Calculated properties

## α-ZrSi (space group Pnma)
MS2 results
energy of formation: -0.90 eV per atom
experimental value: formation enthalpy = -0.802 eV/atom (FeB type, 298 K)

## Tl$_3$AsS$_4$ fangite
AM05 results
volume: 28.4 Å³ per atom
experimental value: volume = 27.39 Å³/atom (diffraction)